Computed values

Li5HF4 (R-3m, rhombohedral), (0001)-plane biaxial strain: +2%
functional: HSE06 hybrid DFT
calculated direct band gap: 6.997 eV

Hf3ZrO8 (P-43m, cubic)
functional: DFT-LDA
calculated direct band gap: 4.234 eV

HgZn3S2Se2 (Amm2, orthorhombic)
functional: GW (G₀W₀@r2SCAN)
calculated direct band gap: 1.591 eV

AgHg2GaTe4 (I-42m, tetragonal), lattice parameters set to AgCd2GaTe4 values
functional: HSEsol+SOC
calculated direct band gap: 0.196 eV

NaIrS2 (P3m1)
functional: GW (G₀W₀@r2SCAN)
calculated direct band gap: 2.051 eV

TlAlS2 (I-4m2, tetragonal), lattice parameters set to KAlS2 values
functional: DSH
calculated direct band gap: 3.145 eV

SrFI (P4/nmm, tetragonal)
functional: revM11
calculated direct band gap: 10.06 eV

Ga5AlP6 (P3m1, trigonal)
functional: DFT-LDA
calculated direct band gap: 1.677 eV

SiSb2Te4 (R-3m, rhombohedral)
functional: HSE06 hybrid DFT
calculated direct band gap: 0.462 eV

NaSnP (P63mc, hexagonal)
functional: mTASK
calculated direct band gap: 2.666 eV

ZnGa2SiAs4 (I-42m, tetragonal), (100)-plane biaxial strain: +1%
functional: HISS
calculated direct band gap: 2.062 eV
E_strain: 1.882 meV/atom
mean in-plane stress (negative in compression): 1.358 GPa

H2InCl5 (P1, triclinic), lattice parameters set to H2GaCl5 values
functional: GW (G₀W₀@r2SCAN)
calculated direct band gap: 6.461 eV

SrSnTe2 (R-3m, rhombohedral)
functional: GW (G₀W₀@r2SCAN)
calculated direct band gap: 1.792 eV

Ca4Po3Te (Pm-3m, cubic), (001) in-plane biaxial strain of +3.6%, no out-of-plane cell relaxation
functional: DFT-LDA
calculated direct band gap: 1.411 eV

ZnCdSn2P2As2 (C2, monoclinic), uniaxial strain ∥ [001]: +1%
functional: r2SCAN0
calculated direct band gap: 1.652 eV

K4AuBr2Cl (P2/m, monoclinic), lattice parameters set to Rb4AuBr2Cl values
functional: GGA-PBEsol
calculated direct band gap: 3.257 eV

Ga2C (P63/mmc, hexagonal), lattice parameters set to Al2C values
functional: HSE06 hybrid DFT
calculated direct band gap: 2.248 eV

PbGeTeO6 (P312, trigonal)
functional: HSE06 hybrid DFT
calculated direct band gap: 3.818 eV

orthorhombic tin monosulfide (Pnma, orthorhombic)
functional: B1WC
calculated direct band gap: 1.846 eV
observed: smallest direct gap 1.33 eV (orthorhombic layered, single crystal, 300 K, spectroscopic ellipsometry)

SrHfSe3 (P-1)
functional: DD-r2SCANH
calculated direct band gap: 1.393 eV

CaZn4Se4Te (Imm2), +3% shear strain between [100] and [010]
functional: HSE06 hybrid DFT
calculated direct band gap: 2.012 eV

NaC2O2 (C2/m, monoclinic)
functional: HSE06 hybrid DFT
calculated direct band gap: 3.780 eV

N (P63/mmc)
functional: DD-PBE0
calculated direct band gap: 14.68 eV
observed: N2 (Pa-3): optical gap 8.5 eV (film, 6 K, VUV absorption)

BaPdBi2O6 (R3, rhombohedral)
functional: r2SCAN+D3(BJ)-ATM
calculated direct band gap: 1.599 eV

BeCdSSe (Pmm2, orthorhombic)
functional: HSE03
calculated direct band gap: 2.325 eV

GaSCl (P21/m, monoclinic)
functional: DD-RSH-CAM
calculated direct band gap: 5.661 eV

ZrPtS2Se2 (C2/m, monoclinic)
functional: HSE06 hybrid DFT
calculated direct band gap: 1.181 eV

GeSi7 (P3m1)
functional: WC
calculated direct band gap: 0.790 eV

Hf2ZrTe3H6 (Cm)
functional: HISS+SOC
calculated direct band gap: 1.493 eV

zinc-blende boron phosphide, (111)-plane biaxial strain: -2.4%
functional: evGW0@PBEsol
calculated direct band gap: 4.038 eV
observed: BP (F-43m): smallest direct gap 4.25 eV (film, photo- and electroreflectance)

CaSiN2 (I-42d), at 15 GPa
functional: GLLB-SC
calculated direct band gap: 6.959 eV
observed: CaSiN2 (Pbca) at ambient pressure: optical gap 4.5 eV (at an unstated temperature, by diffuse reflectance)

CuAgCdGeS2Te2 (C2, monoclinic)
functional: HSE06 hybrid DFT
calculated direct band gap: 0.756 eV